We ran r2SCAN meta-GGA on ScInS2 in P63/mmc and found that its net spin moment is 0.00 μB/atom.
When monoclinic BaBi₂O₄ in C2/m is calculated with r2SCAN+rVV10, the calculated density is 7.80 g/cm3, the energy above the lowest-energy combination of other phases is -11 meV/atom and the energy of cohesion is 4.55 eV/atom.
When YB3O6 in Pbcn is calculated with r2SCAN+rVV10, the net spin moment is 0.00 μB/atom.
We ran r2SCAN+U on MoO3 in P63cm and found that its volume per atom is 15.3 Å^3/atom. In experiments on MoO3 (Pnma), the volume is 12.69 Å³/atom (diffraction).
When a (2 2 1)-oriented cubic ZrAl₃ surface is calculated with r2SCAN meta-GGA, the work function Φ is 4.16 eV. Experimentally, ZrAl3 (phase not stated) has a work function of 3.31 eV (1400 K, approximate).
When a (213̄4)-oriented rhombohedral SrCaTeSe surface in R3m is calculated with r2SCAN+rVV10, the surface formation energy is 0.70 J/m².
When hexagonal Na₂Li₉Ti₁₉WB₄₈ in P6mm is calculated with r2SCAN meta-GGA, the calculated density is 3.57 g/cm3, the energy above the lowest-energy combination of other phases is 2 meV/atom, the energy of cohesion is 6.06 eV/atom and the density of states at the Fermi level is 0.13 per eV per atom.
We ran r2SCAN meta-GGA on orthorhombic WIr₂ in Cmcm and found that its net spin moment is 0.00 μB/atom.